Computed values

- Li2KCs3P2 (Pm, monoclinic): r2SCAN lowest zone-center optical phonon frequency (negative if imaginary) 37.95 1/cm, mean electronic dielectric constant ε_∞ 5.472, orientationally averaged refractive index in the long-wavelength limit 2.339
- TaHfAsP (P-6m2, hexagonal): MACE-MPA-0 (machine-learned potential) C44 130.1 GPa, Hill-averaged Poisson ratio 0.269, longitudinal sound speed in the polycrystalline material 4.769 km s⁻¹, transverse acoustic velocity v_T in polycrystalline form 2.680 km s⁻¹, θ_D from the mean sound velocity 339.8 K
- GaInN2 (R-3m, rhombohedral), biaxially strained by +0.8% in the (10-10) plane: PBEsol cell volume per atom 11.0 Å^3/atom
- V2RhC (R3m): PBEsol C13 171.3 GPa, C33 470.6 GPa, C44 89.42 GPa, Drude ħω_p (rms average over x, y and z) 4.195 eV, intraband plasma frequency ω_p (E ∥ ab) 4.748 eV, intraband plasma frequency ω_p (E ∥ c) 2.776 eV
- AlAg2 (Fm-3m, cubic): r2SCAN C44 14.05 GPa, Hill-averaged Poisson ratio 0.430, longitudinal sound speed in the polycrystalline material 3.715 km s⁻¹, transverse acoustic velocity v_T in polycrystalline form 1.305 km s⁻¹, θ_D from the mean sound velocity 165.7 K
- Sn6Se5Te (C2/m, monoclinic): PBEsol G_VRH 30.71 GPa, E_VRH 77.42 GPa, Hill-averaged Poisson ratio 0.260, longitudinal sound speed in the polycrystalline material 3.875 km s⁻¹, transverse acoustic velocity v_T in polycrystalline form 2.206 km s⁻¹, θ_D from the mean sound velocity 243.1 K
- MnBeZn2O4 (I-42m): PBEsol lowest zone-center optical phonon frequency (negative if imaginary) 133.6 1/cm
- Ba4ZnCuO6 (C2/m): HSE06 max. atomic spin moment m_s 0.650 μB
- Zr3In3Al2 (P-62m): optB88-vdW electronic density of states near the Fermi level (within about 0.2 eV) 0.607 states/eV per atom
- Al4GaP5 (I-4, tetragonal), +1.6% biaxial strain parallel to (001), zero out-of-plane strain: BEEF-vdW energy relative to the unstrained structure 5.937 meV atom⁻¹, mean in-plane stress σ_∥ (positive = tensile) 2.800 GPa
- TiAg2SeTe2 (Cmc2_1, orthorhombic): r2SCAN CBM effective mass 0.68 mₑ
- MnCa2O3 (Immm, orthorhombic): BLYP max. atomic spin moment m_s 4.401 μB
- SnIn (P4/mmm, tetragonal), [100] axis strained by +2%, remaining dimensions unchanged: optPBE-vdW (remark: doubtful) energy relative to the unstrained structure 2.359 meV atom⁻¹
- monoclinic NO2, at 6 GPa: HSE06+D3 lowest zone-center optical phonon frequency (negative if imaginary) 74.42 1/cm
- MgGeF6 (Fm-3m, cubic): G0W0+BSE E_B of the lowest-lying direct exciton 2.651 eV, E_X (lowest bright state) 9.432 eV, BSE refractive index at 589 nm 1.354
- In4GaSb5 (R3m): PET-OMat-S (machine-learned potential) (remark: without LO-TO splitting) highest-frequency Γ mode without LO–TO splitting 191 1/cm
- CoMgSb (F-43m, cubic): r2SCAN ΔH_f -0.11 eV atom⁻¹
- Mg5ZnO6 (P-3m1): PBEsol (remark: without LO-TO splitting) highest-frequency Γ mode without LO–TO splitting 676 1/cm
- CuYSi (P-6m2, hexagonal): SevenNet-l3i5 (machine-learned potential) cell volume per atom 19.0 Å^3/atom; vs lab value: CuYSi (P63/mmc): volume 18.49 Å³/atom (diffraction)
- InCsO2 (R-3m, rhombohedral): RPA@r2SCAN ΔH_f -1.69 eV atom⁻¹
- Ba3Sb2O8 (R-3m), -1.2% biaxial strain in the (0001) plane: PET-OMat-S (machine-learned potential) lowest zone-center optical phonon frequency (negative if imaginary) -45.51 1/cm
- Cd2Mg2CsP3 (P4mm, tetragonal): r2SCAN cell volume per atom 25.7 Å^3/atom
- GaAuMg4 (I422, tetragonal): PET-OMat-S (machine-learned potential) lowest zone-center optical phonon frequency (negative if imaginary) 89.07 1/cm
- InAl5As6 (R3): PBEsol C33 140.5 GPa, C44 29.07 GPa, Hill-averaged Poisson ratio 0.279, Vickers hardness H_V from an empirical formula 5.399 GPa, longitudinal sound speed in the polycrystalline material 5.348 km s⁻¹, transverse acoustic velocity v_T in polycrystalline form 2.959 km s⁻¹
- NiCu2Mo (P4/mmm, tetragonal), in the unit cell of MoRu2Ni: r2SCAN lowest zone-center optical phonon frequency (negative if imaginary) 125.0 1/cm
- Ga4InP4Sb (R3m, rhombohedral): r2SCAN+D4+SOC (remark: doubtful: the gap is so narrow that the bands may be crossed or inverted) calculated energy band gap 0.02 eV
- CdCaBr2 (R-3m, rhombohedral): PET-OMat-S (machine-learned potential) (remark: doubtful: it relaxed to a cell whose proportions differ from the given one's by over 8%) lowest zone-center optical phonon frequency (negative if imaginary) 13.76 1/cm
- NbBiPb2O6 (C2/m, monoclinic): PBEsol ΔH_f -1.71 eV atom⁻¹
- Lu6P3TeSe2 (C2/m, monoclinic): r2SCAN ΔH_f -1.82 eV atom⁻¹
- Na2CaS2 (P-3m1, trigonal): HSE06+D3(BJ) calculated E_g (direct) 4.139 eV
- SnPbSSe (R-3m, rhombohedral): HSE06 (remark: doubtful: the gap is so narrow that the bands may be inverted) CBM effective mass 0.10 mₑ
- AgCuNi2C8N8 (Amm2, orthorhombic): CAM-B3LYP net magnetization 0.00 Bohr magnetons per atom